Simulation summary

Experiment gives WO3 (P21/c) a volume of 13.24 Å³/atom (diffraction). We ran PET-OMat-S (machine-learned potential) on cubic WO$_{3}$ and found that its volume is 14.3 Å³ per atom.
We ran optB88-vdW on AlBP2 (C2/m) and found that its volume is 14.9 Å³ per atom.
We ran GFN1-xTB (tight binding) on GaInN$_{2}$ (P3m1) (P3m1 order with 50% unlike pairs) and found that its volume is 15.0 Å³ per atom.
When TiO (C2/m) is measured, the volume is 10.80 Å³/atom (diffraction). When α-TiO (C2/m) is calculated with PBEsol, the volume is 10.5 Å³ per atom.
We ran PBEsol on Sn$_{2}$Pb$_{3}$O$_{7}$ (I4/mmm) and found that its volume is 14.4 Å³ per atom.
We ran r2SCAN on SnSi$_{2}$Ge$_{3}$ (P3m1) and found that its volume is 23.7 Å³ per atom.
We ran PBEsol on wurtzite SiGe and found that its volume is 21.4 Å³ per atom.
When V$_{2}$NiFeO$_{8}$ (C2/m) is calculated with PBE+U, the volume is 11.9 Å³ per atom.